HSEsol gives wurtzite Si0.5Ge0.5 (P63mc, hexagonal) a theoretical band gap of 0.95 eV. As measured, Si0.5Ge0.5 (alloy, amorphous) has an optical gap of 1.43 eV (film, hydrogenated a-Si,Ge:H, about 50 at.% Ge, magnetron sputtered, Tauc plot).
SevenNet-0 (machine-learned potential) gives ordered In0.5Ga1.5O3 (Cm, monoclinic) a volume of 11.9 Å³ per atom.
DFT (PBE) predicts that FeSi-type manganese monosilicide (001) (4.5 Å slab) has a work function of 4.43 eV.
PET-OMat-S (machine-learned potential) predicts that a neutral H interstitial in YNbO4 (P2/c) (24-atom cell, from the pure elements) has a formation energy of 0.95 eV.
MS2 gives HfTi2ZrO8 (P422) (remark: doubtful: the cell and its end members may not have kept one structure) an energy of mixing from Hf3ZrO8 and Ti3ZrO8 in the P-42m structure of -33.72 meV/atom.
DFT (PBE) predicts that antimony substituting for iridium (SbIr) in WIrO4 (I41md, tetragonal) (25% Sb doping) has a density of states within about 0.4 eV of the Fermi level of 0.481 states/eV per atom.
DFT (PBE) predicts that YScP2O8 (I-4m2, tetragonal) has a mean electron effective mass of 3.23 electron masses.
DFT (PBEsol) predicts that Zr2Ga (I4/mcm, tetragonal) has a volume of 19.7 Å³ per atom. In experiments on it, the volume is 20.39 Å³/atom (diffraction).
DFT (PBEsol) predicts that tin substituting for titanium (SnTi) (next to 1 C and 5 N) in Hf3Ti3C2N4 (Cm, monoclinic) (substituted fraction x = 1/9) has a density of states within about 0.4 eV of the Fermi level of 0.297 states/eV per atom.
DFT (PBE) gives ordered Mg0.5Cd0.5Te (11-20) (P3m1, trigonal) (9.1 Å slab) an electron affinity of 3.43 eV.
HSE06+D3(BJ) gives tetradymite-type Sb2SeTe2 (remark: doubtful: the step to a band edge, which was taken from another method's bands, may not hold here) a theoretical band gap of 0.00 eV. In experiments on it, the band gap is 0.34 eV (296 K, optical transmission).
PBE0@PBE gives the (110) surface of aluminum arsenide (AlAs) (6.1 Å slab) a theoretical band gap of 1.58 eV. In experiments on bulk AlAs (F-43m), the band gap is 2.16 eV (approximate).
rev-vdW-DF2 gives Ta2Nb2BC (10-10) (P-3m1, trigonal) (5.4 Å slab) (remark: doubtful: it includes the strain energy of another functional's geometry) a surface energy of 2.72 J/m².
DFT (LDA) gives orthorhombic calcium manganite (100) (5.4 Å slab) (remark: not the ground state) a net magnetic moment of 0.60 μB per atom.
PW91 gives a neutral missing nitrogen atom (VN) in δ-hafnium nitride (32-atom simulation cell) a density of states within about 0.4 eV of the Fermi level of 0.325 states/eV per atom.
HSE06@PBE gives Mo4SSe7 (P3m1) a theoretical widest gap near the Fermi level of 1.144 eV and a theoretical gap between filled and empty levels of 1.144 eV.
MACE-MPA-0 (machine-learned potential) gives orthorhombic zinc silicon nitride (100) (13.1 Å slab) a surface energy of 1.88 J/m².
DFT (LDA) predicts that TlPb (11-20) (R-3m, rhombohedral) (6.9 Å slab) has a density of states within about 0.2 eV of the Fermi level of 0.542 states/eV per atom.
DFT (PBE) predicts that Hf2MoWO10 (Cm, monoclinic) has a mean distance from Mo to its 6 nearest neighbours of 1.937 Å and a mean distance from W to its 6 nearest neighbours of 1.939 Å.
WC predicts that the (10-10) surface of hcp Cd (P63/mmc) (7.6 Å film) has a density of states within about 0.4 eV of the Fermi level of 0.369 states/eV per atom.
HSE06@PBE gives a sheet of SnSSe (Cm, monoclinic) (1L) (remark: doubtful) an ionization potential of 6.61 eV.
DFT (PBE) gives a neutral Ru-on-Ni antisite in RuNiSi2 (Pmn21) (32-atom cell) a theoretical gap between filled and empty levels of 0.000 eV.
r2SCAN+SOC gives the (11-20) surface of ScAuGe (P63mc) (6.5 Å film) (remark: doubtful: it includes the strain energy of another functional's geometry) a surface energy of 1.46 J/m².
DFT (PBE) gives InGaAl2N4 (100) (I-4, tetragonal) (9.1 Å slab) (remark: doubtful: it includes the strain energy of another functional's geometry) a surface energy of 2.44 J/m².
PET-MAD-S 1.6 (machine-learned potential) predicts that the (11-20) surface of InGaN2 (P3m1) (10.1 Å film) has a surface energy of 1.39 J/m².
DFT (r2SCAN) gives ordered PdGe0.5Si0.5 (100) (Pmn21, orthorhombic) (6.9 Å slab) (remark: doubtful: it includes the strain energy of another functional's geometry) a surface energy of 1.31 J/m².
DFT (PBE) gives carbon dioxide (CO2) (P3121, trigonal) a theoretical smallest direct gap of 6.233 eV.
HSE06@PBE gives Ca3S2Se (11-20) (P-6m2, hexagonal) (10.0 Å slab) a theoretical band gap of 2.96 eV.
DFT (r2SCAN) gives MoPt2-type VNi2 a density of states within about 0.2 eV of the Fermi level of 0.813 states/eV per atom and a mean Fermi velocity of 3.651 10⁵ m/s.
DFT (PBEsol) gives the (11-20) surface of Cd2Zn3S3Te2 (R3m) (6.1 Å film) a theoretical smallest direct gap of 1.883 eV.
DFT (LDA) gives a neutral Te vacancy (next to 3 Sc) in Sc2Ge2Te5 (P-3m1) (36-atom cell) (remark: doubtful: the moment doesn't fit the electron count, so bands are partly filled on this k-mesh) a net spin moment of the cell of 0.667 μB and a largest spin moment on one atom of 0.096 μB.
DFT (PBE) predicts that TaTi3Si4 (Pmmm, orthorhombic) has a formation energy of -0.45 eV per atom.